fcc argon in Fm-3m was studied in r2SCAN+D4+SOC, where its calculated bandgap equals 9.5 eV. Measurements on it find a band gap of 14.19 eV (fcc).

Within PET-OMAD-S (machine-learned potential), Cd3Zn2S3Te2 in I-4m2 is found to have a formation energy of -0.5 eV/atom.

AgCuMgSiS4 in I-4 was studied in PET-OMAD-S+D3(BJ) (machine-learned potential), where its lowest zone-center optical phonon frequency (negative if imaginary) equals 63.93 cm^-1.

LuAlSi2 (lutetium aluminum silicide) in P-3m1 was studied in HISS, where its calculated bandgap equals 0.0 eV.

Sr2Rh2GeSi in P4mm (-3% biaxial strain in the (001) plane) was studied in HSE06, where its density of states within about 0.2 eV of the Fermi energy equals 0.396 states/eV per atom.

the Ca-Au-Bi compound CaAuBi in P63/mmc was studied in PET-OMAD-S (machine-learned potential), where its volume equals 26 Å³ per atom. Measurements on CaAuBi (F-43m) find a volume of 26.80 Å³/atom (diffraction).

Within BEEF-vdW, the Fe-Ni compound Fe7Ni2 in P-3m1 ((0001) in-plane biaxial strain of +1.2%) is found to have a net magnetization of 2.2 μ_B/atom.

Within PBEsol, Pd2Pt6Si (palladium platinum silicide) in Immm (-1.5% [010] uniaxial strain) is found to have a density of states within about 0.2 eV of the Fermi energy of 1.008 states/eV per atom, an elastic strain energy of 2.690 meV per atom and an applied uniaxial stress (σ > 0 for tension) of -4.155 GPa.

BAl2N2As in P3m1 was studied in vdW-DF2, where its hole eff. mass (directional harmonic avg.) equals 0.345 m₀ and its optical transition energy (median) equals 6.486 eV.

Within TASK, BaAl2Ga2O7 (barium aluminum gallium oxide) in P63/m is found to have a calculated bandgap of 6.4 eV.

Ta3NbFe4Co4Ga4 in P-43m was studied in PBEsol, where its lattice parameter a equals 5.860 Å, its crystallographic density D_x equals 11.34 g/cc, its mean NN distance equals 2.535 Å, its d_min(Ta–first shell) equals 2.536 Å and its distance from tantalum to the furthest atom in its first coordination sphere equals 2.538 Å.

Be8HfTa3 in Fmmm was studied in LAK, where its density of states within about 0.4 eV of the Fermi energy equals 0.311 states/eV per atom.